Calculated properties

Compound & Symmetry & Case & Functional & Remark & Volume per atom [A^3/atom] & measured \\
\hline
orthorhombic BaTiO3 & No. 38 & under uniaxial strain of +1.5% in the [001] direction & PBEsol & - & 13.0 & unstrained BaTiO3 (Amm2): volume = 12.87 Å³/atom (diffraction) \\
Ba2SrCaTi4O12 & I4/mmm & +2% biaxial strain in the (110) plane & r2SCAN+rVV10 & - & 12.4 & - \\
tetragonal ScCu2PS2 & No. 139 & - & MACE-MPA-0 (machine-learned potential) & - & 18.4 & - \\
hexagonal PbTe & No. 194 & - & LDA & - & 40.4 & PbTe (Fm-3m): volume = 33.60 Å³/atom (diffraction) \\
BaSrTi2O6 & P4/mmm & -1% uniaxial strain along [110] & rigid-ion Morse (force field) & - & 12.4 & - \\
monoclinic Sc3In2Al3N8 & No. 8 & (010) plane strained biaxially by +2.25% & PET-OMat-S (machine-learned potential) & - & 11.1 & - \\
TaNbC2 & Pmm2 & - & PET-OMAD-S (machine-learned potential) & - & 11.3 & - \\
OsRu3As8 & C2/m & - & PBEsol & - & 16.6 & - \\
tetragonal Sr2HfTiO6 & No. 87 & (001) plane strained biaxially by +2.4% & PBEsol & - & 13.0 & - \\
Mg2SSe & R-3m & -1.2% biaxial strain in the (11-20) plane & PBEsol & - & 18.5 & - \\
orthorhombic InGa2P3 & No. 44 & 1 GPa & GFN1-xTB (tight binding) & - & 23.1 & - \\
HfVC & P3m1 & - & PBE & - & 13.6 & - \\
cubic CoNiSi & No. 216 & - & r2SCAN & doubtful & 12.8 & - \\
rhombohedral PtCo3SnS2 & No. 166 & under uniaxial strain of -1.6% in the [0001] direction & PBEsol & - & 14.4 & - \\
monoclinic ordered Ga1.5Al0.5O3 & No. 8 & under uniaxial strain of +0.75% in the [001] direction & PBE & - & 10.7 & - \\
SbO & Pm-3m & - & PBE & - & 17.2 & - \\
monoclinic BiInTa2Se8 & No. 3 & 1.5 GPa & MACE-MPA-0+D3(BJ) (machine-learned potential) & - & 23.8 & - \\
cubic AgI & No. 225 & - & PET-OMat-S (machine-learned potential) & - & 29.0 & AgI (P6mm): volume = 34.45 Å³/atom (diffraction) \\
monoclinic ordered Sn0.5Ge0.4Si0.1 & No. 8 & under uniaxial strain of +2% in the [010] direction & PET-OMat-S (machine-learned potential) & - & 29.7 & - \\
TiNb2TaO8 & Pm & +1.6% biaxial strain in the (010) plane & SevenNet-l3i5 (machine-learned potential) & - & 12.1 & - \\
tetragonal SrFe2As2 & No. 139 & - & PBE & doubtful & 18.3 & volume = 19.04 Å³/atom (diffraction) \\
rhombohedral Hf8C5 & No. 166 & - & PBE & - & 15.3 & - \\
L10 NiFe & - & under uniaxial strain of +0.5% in the [100] direction & SevenNet-0 (machine-learned potential) & - & 11.3 & unstrained NiFe (P4/mmm): volume = 11.49 Å³/atom (diffraction) \\
trigonal ordered Si0.5Ge0.25Sn0.25 & No. 156 & under uniaxial strain of +0.8% in the [11-20] direction & PBE & - & 25.1 & - \\